With DD-r2SCANH, we obtain for a scandium substitutional on bismuth (Sc<sub>Bi</sub>) in tetradymite-type Bi<sub>2</sub>Se<sub>2</sub>Te (site fraction 1/14) a calculated largest energy gap near the Fermi level of 1.464 eV and a calculated gap between the highest occupied and lowest unoccupied levels of 1.464 eV. In the lab, undoped Bi2Se2Te (alloy, R-3m) shows a band gap of 0.25 eV (ARPES at 10-80 K).
With HSE06, we obtain for a neutral interstitial fluorine atom (F<sub>i</sub>) in Ba<sub>2</sub>CuWO<sub>6</sub> in No. 139 (supercell size: 30 atoms) (remark: doubtful) a calculated largest energy gap near the Fermi level of 1.909 eV.
With HSE06, we obtain for a bismuth substitutional on magnesium (Bi<sub>Mg</sub>) in pyrite-type MgO<sub>2</sub> (site fraction 1/16) a calculated largest energy gap near the Fermi level of 2.820 eV, a calculated gap between the highest occupied and lowest unoccupied levels of 2.820 eV, a net spin magnetisation per cell of 1 μB and a max. atomic spin moment m<sub>s</sub> of 0.464 μB. In experiments on MgO2 (Pa-3), the optical gap is 4.41 eV (nanostructure, UV-Vis absorption).
Calculations on a neutral vacant selenium site (Va<sub>Se</sub>) (next to 2 Cd, 1 Mg and 1 Zn) in MgCdZnSe<sub>3</sub> in No. 8 (supercell size: 36 atoms) with HSE06 yield a calculated largest energy gap near the Fermi level of 2.364 eV and a calculated gap between the highest occupied and lowest unoccupied levels of 2.364 eV.
With MS-PBEl, we obtain for a gold substitutional on germanium (Au<sub>Ge</sub>) in spinel Ni<sub>2</sub>GeO<sub>4</sub> (site fraction 1/4) (remark: doubtful) a calculated largest energy gap near the Fermi level of 0.682 eV and a calculated gap between the highest occupied and lowest unoccupied levels of 0.000 eV.
With HSE06, we obtain for Cd substituting for Ge (5-fold site) in CaGe2O5 in Pbam (1 in 8) a calculated largest energy gap near the Fermi level of 3.177 eV and a calculated gap between the highest occupied and lowest unoccupied levels of 1.267 eV.
Calculations on Ge<sub>2</sub>Si<sub>9</sub>C in No. 8 with LDA yield a calculated largest energy gap near the Fermi level of 0.311 eV and a calculated gap between the highest occupied and lowest unoccupied levels of 0.311 eV.
With r²SCAN, we obtain for Pt substituting for Zn in kesterite Cu2ZnGeS4 in I-4 (1 in 5) a calculated largest energy gap near the Fermi level of 0.411 eV and a calculated gap between the highest occupied and lowest unoccupied levels of 0.000 eV. When undoped Cu2ZnGeS4 (I-4) is measured, the band gap is 2.25 eV (single crystal, spectroscopic ellipsometry at room temperature).
With r2SCAN+rVV10, we obtain for a sulfur substitutional on oxygen (S<sub>O</sub>) (site 1 of 3) in Cd<sub>2</sub>Mn<sub>3</sub>O<sub>8</sub> in No. 12 (site fraction 1/16) (remark: not the ground state) a calculated largest energy gap near the Fermi level of 1.650 eV and a calculated gap between the highest occupied and lowest unoccupied levels of 1.650 eV.
With WC, we obtain for a nanosheet of NbS<sub>2</sub>Br<sub>2</sub> a calculated largest energy gap near the Fermi level of 1.607 eV and a calculated gap between the highest occupied and lowest unoccupied levels of 1.607 eV.
Calculations on Se substituting for Cl in LiH2OCl in Pmma (1 in 8) with DSH (remark: doubtful) yield a calculated largest energy gap near the Fermi level of 4.058 eV.
Calculations on the neutral fluorine self-interstitial (F<sub>i</sub>) in InMnVF<sub>6</sub> in No. 149 (supercell size: 27 atoms) with HSE06 (remark: doubtful) yield a calculated largest energy gap near the Fermi level of 1.982 eV.